formula & symmetry & system & method & result & experiment \\
\hline
Sc2Ni3Si & P63/mmc & (10-10) surface, 8.6 Å film & DFT (r2SCAN) & WF 3.7 eV & - \\
GaPtV & I4mm & - & DFT (PBEsol) & density of electronic states g(E) within roughly 0.2 eV on either side of the Fermi level 0.818 states/eV per atom; average v_F 2.334 10⁵ m/s; Voigt–Reuss–Hill shear modulus 83.03 GPa; E_VRH 219.2 GPa; c11 356.4 GPa; c12 94.95 GPa & - \\
Pd4Ti3 & R-3 & Cu-on-Pd substitution (8-fold site), 1 in 16 & DFT (r2SCAN) & density of electronic states g(E) within roughly 0.4 eV on either side of the Fermi level 0.956 states/eV per atom & - \\
CdO6Sr2Te & C2/m & (010) face, 11.5 Å film & HSEsol & calculated smallest valence-to-conduction band gap at the same k-point 2.872 eV & bulk CdO6Sr2Te (P21/c): band gap = 3.8 eV (powder, diffuse reflectance) \\